- Co3 Ni1 Pd3 [I4mm]: r²SCAN net magnetic moment μ 1.1 μ_B/atom
- Al1 Ti2 W1 [P4/mmm]: PBEsol mean atomic volume 16 Å^3/atom
- Al2 In2 P1 Sb3 [P4mm]: rMGGAC DOS within ~0.2 eV of E_F 0.400 states/eV per atom
- MgSnPAs [I212121]: HSE06 theoretical E_gap 1.7 eV
- N3 Zr4 [Cmmm], on the lattice of Ti4N3: r2SCAN-L DOS within ~0.2 eV of E_F 0.395 states/eV per atom
- molybdenum trichloride (MoCl₃) [Pm3̄m], at 1.5 GPa: r²SCAN refractive index at a wavelength of 589 nm 0.314, refractive index at a wavelength of 193 nm 1.864
- Ag1 Ti1 [Pm3̄m], on the lattice of TiRu: AM05 DOS within ~0.2 eV of E_F 1.508 states/eV per atom, average electron speed at the Fermi level 2.727 10⁵ m/s, degree of spin polarisation around E_F 6.20 %, second-order elastic constant C11 218.8 GPa, second-order elastic constant C12 263.9 GPa, second-order elastic constant C44 94.77 GPa
- C14H20AgF12N2O2 [P2/c]: LDA+U (remark: doubtful: the cells may be in different spin or electronic states, so their differences needn't come from the stated change) theoretical E_gap 0.0 eV
- Al2 Eu1 Pt1 [R3m]: MACE-MPA-0 (machine-learned potential) Voigt–Reuss–Hill shear modulus 35.51 GPa, Hill Young's modulus E_H 90.76 GPa, relative energy vs. the Cmcm polymorph 95.67 meV/atom, Poisson's ratio (Voigt–Reuss–Hill average) 0.278, v_L (polycrystal) 3.921 km s⁻¹, transverse sound velocity v_t of the polycrystalline aggregate 2.175 km s⁻¹
- S1 Se3 Ti2 [P2₁/m]: LDA (remark: doubtful: it includes the strain energy of another functional's geometry) energy difference ΔE with respect to the Pmm2 ordered configuration -6.585 meV/atom
- Ni3 Pt1 S6 [R32]: HSE03 theoretical E_gap 0.0 eV
- In3 Rh4 Sc1 [Pmmm], +1.5% uniaxial strain along [010]: r²SCAN a 3.327 angstrom, unit cell dimension b 4.493 angstrom, cell parameter along the c axis 8.865 angstrom, crystal density 10.04 g/cm3, ⟨d_NN⟩ 2.763 angstrom, shortest Rh–neighbor distance in the first coordination shell 2.754 angstrom
- Mg1 O6 Sc2 Si1 [R3̄]: SevenNet-0 (machine-learned potential) second-order elastic constant C44 76.17 GPa, Poisson's ratio (Voigt–Reuss–Hill average) 0.274, v_L (polycrystal) 8.507 km s⁻¹, transverse sound velocity v_t of the polycrystalline aggregate 4.746 km s⁻¹, Debye temperature derived from elastic moduli 724.8 K
- As1 K1 Sr1 [P4/nmm]: LDA theoretical E_gap 0.9 eV
- Ge4 Ni1 Pt1 Ru2 [Pm]: PET-OMat-S (machine-learned potential) mean atomic volume 15 Å^3/atom
- Si2 Ti1 Zr1 [Pmm2], at 3 GPa: r²SCAN longest Ti bond length in the first coordination shell 3.493 angstrom, change in cell volume -2.521 %
- gamma-CsPbI3 [Pnma]: r²SCAN a 10.68 angstrom, unit cell dimension b 4.849 angstrom, cell parameter along the c axis 18.02 angstrom, crystal density 5.133 g/cm3, ⟨d_NN⟩ 3.337 angstrom, shortest interatomic distance involving Pb 3.096 angstrom; vs experimental value: a = 8.864, b = 12.484, c = 8.578 Å (295 K, diffraction, on the paper's own axes)
- Co7 Ni1 [Fm3̄m]: EAM (force field) lowest zone-centre optic mode frequency (negative when imaginary) 127.6 cm-1
- Cr6 Zr7 [R3̄m]: MACE-MPA-0 (machine-learned potential) Voigt–Reuss–Hill shear modulus 27.83 GPa, Hill Young's modulus E_H 76.91 GPa, second-order elastic constant C11 155.7 GPa, second-order elastic constant C12 112.8 GPa, second-order elastic constant C13 73.72 GPa, second-order elastic constant C33 149.2 GPa
- Pb2Sn3HgTe6 [C2/m]: PBEsol mean atomic volume 31 Å^3/atom
- ZrTiSi [P-62m]: rev-vdW-DF2 DOS within ~0.2 eV of E_F 0.701 states/eV per atom
- As1 Ni1 Zn1 [Pmn2₁]: PET-OMat-S (machine-learned potential) compression modulus 98 GPa
- Ca1 In1 Sb1 Se1 [R3m]: LDA theoretical smallest valence-to-conduction band gap at the same k-point 0.474 eV
- Cu3PSe4 [Pmn21], +1% uniaxial strain along [100]: GW (G0W0@r2SCAN) (remark: doubtful: the result may owe much to the strain of another method's geometry) theoretical smallest valence-to-conduction band gap at the same k-point 0.624 eV; vs experimental value: Cu3PSe4 (Pmn21): optical gap = 1.4 eV (at room temperature, by diffuse reflectance, on a powder)